DFT results

Calculations on SnTiO₄ [I4₁/amd] with r2SCAN0 yield a theoretical band gap E_g of 5.62 eV.
Calculations on alpha-cesium tin tribromide (-2% uniaxial strain along [110]) with HSE06@PBE yield a theoretical band gap E_g of 1.18 eV.
Calculations on BiRuO₃ [R3c] (+1.6% biaxial strain in the (0001) plane) with WC yield a theoretical band gap E_g of 0.00 eV.
Calculations on TaWCrAsP₂ [Cm] with LDA yield a theoretical band gap E_g of 0.00 eV.
With HSE, we obtain for a 2D sheet of hafnium triselenide a theoretical band gap E_g of 1.04 eV.
Calculations on MgCd2ZnTe4 [Pm] (at 3 GPa) with HSE06@PBE yield a theoretical band gap E_g of 2.03 eV.
With PBEsol+U, we obtain for BaAl2TiO6 [R32] a theoretical band gap E_g of 1.67 eV.
With HSE06@PBE, we obtain for alpha-LiFeO2-type lithium indate (+3.6% biaxial strain in the (001) plane, other dimensions held) a theoretical band gap E_g of 3.11 eV. In experiments on unstrained LiInO2 (tetragonal, I41/amd), the band gap is 4.0 eV (powder, UV-vis diffuse reflectance).
Calculations on SnCdSi₂O₆ [C2/c] with HSE06@PBE yield a theoretical band gap E_g of 4.13 eV.
Calculations on Ti2C [R-3m] (-1.5% biaxial strain in the (10-10) plane) with GGA-PBEsol yield a theoretical band gap E_g of 0.00 eV.
Calculations on cubic perovskite BZO with HSE06@PBE yield a theoretical band gap E_g of 5.06 eV. As measured, BaZrO3 (Pm-3m) has a band gap of 5.1 eV (powder, UV-vis diffuse reflectance).
Calculations on HgTe [F-43m] (on the lattice of CdTe) with rSCAN yield a theoretical band gap E_g of 0.00 eV. Experimentally, unstrained HgTe (F-43m) has a band gap of 0 eV (a semimetal, at an unstated temperature).
Calculations on zinc-blende CdTe [F-43m] (-2% biaxial strain in the (001) plane) with PBE0 yield a theoretical band gap E_g of 2.05 eV. Experiment gives unstrained CdTe (F-43m) a band gap of 1.5 eV (bulk).
Calculations on MnCoP [Pnma] (-0.5% biaxial strain in the (100) plane) with GGA-PBEsol yield a theoretical band gap E_g of 0.00 eV.
Calculations on GeSiO₄ [P2₁/c] with PBE0 yield a theoretical band gap E_g of 5.36 eV.
Calculations on a 2D sheet of BiSb₃S₃Te₃ (+3% biaxial strain in its plane) with HSE yield a theoretical band gap E_g of 0.97 eV.